MACE-MPA-0 (machine-learned potential) run on ordered CdS0.5Se0.5 (space group P3m1), +3% (11-20) biaxial strain (remark: without LO-TO splitting) finished: highest Γ-point phonon frequency = 225 cm^-1
r2SCAN meta-GGA run on MgCdZnO3 (space group P3m1) finished: E_f = -1.85 eV atom⁻¹
Stillinger-Weber (force field) run on ordered HgSe0.75Te0.25 (space group Pmm2) (remark: without LO-TO splitting) finished: highest Γ-point phonon frequency = 213 cm^-1
PW91 run on WMoTe4, sheet finished: orientationally averaged effective hole mass (harmonic average) = 0.537 m_e
PBE+D3(BJ) run on ZrS2 (space group P-3m1) finished: isotropic shear modulus μ (Hill approximation) = 28.05 GPa, isotropic Young's modulus in the Voigt–Reuss–Hill (VRH) scheme = 68.14 GPa, single-crystal elastic constant C11 = 137.3 GPa, single-crystal elastic constant C12 = 26.81 GPa, single-crystal elastic constant C13 = 9.12 GPa
HSE06 hybrid DFT run on Sc3AlO6 (space group R3) finished: theoretical E_g^dir = 6.336 eV
PET-OMat-S (machine-learned potential) run on VFe (space group Pm-3m) (remark: without LO-TO splitting) finished: highest Γ-point phonon frequency = 203 cm^-1
PBE+D3(BJ) run on BiSbSeTe2 (space group Cm), +2% biaxial strain in the (001) plane, other dimensions held finished: strain energy = 5.980 meV/atom, average in-plane normal stress (+ tensile, − compressive) = 1.454 GPa
SevenNet-l3i5 (machine-learned potential) run on Cd4SnSiO8 (space group F-43m) finished: V/N = 13.4 Å^3/atom
WC run on Mg2Cd2Se3Te (space group Cm), +1.2% biaxial strain in the (001) plane finished: theoretical E_g^dir = 0.906 eV
DFT (PBE) run on Sr2AlTaO6 (space group P4/mmm), at 8 GPa finished: theoretical VBM–CBM gap = 1.02 eV
SevenNet-l3i5 (machine-learned potential) run on NiHfO3 (space group R3c) (remark: without LO-TO splitting) finished: highest Γ-point phonon frequency = 703 cm^-1
AM05 run on B6N5As (space group Cm) finished: electron effective mass = 0.44 m_e
PET-OMat-S (machine-learned potential) run on β-SrSi2 (space group I4_1/amd) finished: V/N = 23.0 Å^3/atom; vs experiment: volume 22.63 Å³/atom (diffraction)
MACE-MPA-0 (machine-learned potential) run on ordered Ga0.75In0.25Sb (space group R3m) finished: V/N = 31.4 Å^3/atom
r2SCAN meta-GGA run on galena (PbS) (space group Fm-3m), +2.4% uniaxial strain along [001] finished: crystal density = 7.342 g/cm^3, mean distance to the closest neighbouring atom = 2.976 Å, shortest Pb nearest-neighbour distance = 2.976 Å, distance from Pb to its farthest first-shell neighbor = 3.055 Å, avg. transverse strain ε_T = -0.262 %; vs experiment: unstrained PbS (Fm-3m): density 7.5 g/cm³ (300 K)
DFT (PBE) run on LiPbTiH6 (space group F-43m) (remark: doubtful) finished: spin polarisation near the Fermi level = 57.53 %
PBE+D3(BJ) run on Pt2S3Se (space group P3m1) (remark: doubtful: the gap is so narrow that the bands may be inverted) finished: electron effective mass = 0.27 m_e
DFT-LDA run on Mn2NCl (space group P3m1), -1.2% (0001) biaxial strain finished: magnetic moment = 0.88 μB per atom
DFT (PBEsol) run on AlBN2 (space group P3m1) finished: V/N = 8.2 Å^3/atom
DFT (PBE) run on Na4Au2SbAs (space group Amm2), -1.5% (100) biaxial strain finished: orientationally averaged effective hole mass (harmonic average) = 0.273 m_e, strain energy = 2.151 meV/atom, average in-plane normal stress (+ tensile, − compressive) = -0.845 GPa
DFT (PBE) run on LiCuF2 (space group P4/mmm) (remark: without LO-TO splitting) finished: highest Γ-point phonon frequency = 404 cm^-1
DFT (PBE) run on Hf2N (space group P4_2/mnm), +2% (001) biaxial strain finished: theoretical VBM–CBM gap = 0.00 eV
PBE+U run on YCu2Er (space group Fm-3m) finished: D(E) averaged from about 0.2 eV below to about 0.2 eV above E_F = 0.583 states/eV per atom, average v_F = 4.912 10⁵ m/s, spin polarisation near the Fermi level = -5.20 %, maximum spin magnetic moment on a single atom = 2.979 Bohr magnetons